Formula; Space group; Case; Theory; Result; expt.
Cu2MnGaSe4; #82; [001] axis strained uniaxially by +0.5%; LDA; calculated band gap 0.00 eV; -
Hf2CN; #166; -; LDA; energy of formation -1.68 eV per atom; -
In2GaAlSb4; #25; [010] axis strained uniaxially by +2%; PBE0@PBE; calculated smallest direct gap 1.431 eV; -
HgSO4; F-43m; -; GGA-PBE; energy of formation -0.83 eV per atom; HgSO4 (orthorhombic, Pmn21): formation enthalpy = -704.2 kJ/mol (298 K)
GaB5N4P2; P3m1; -; LDA; density of states within about 0.4 eV of the Fermi level 0.144 states/eV per atom; -
Zr2SnGeO8; I-42m; -; rigid-ion Morse (force field); volume 11.0 Å³ per atom; -
zinc-blende copper(I) iodide; -; -; r²SCAN; volume 27.3 Å³ per atom; volume = 29.08 Å³/atom (diffraction)
TaSSe; #164; P-3m1 ordered phase, 10% dissimilar pairs; PBE+D3(BJ); volume 19.8 Å³ per atom; -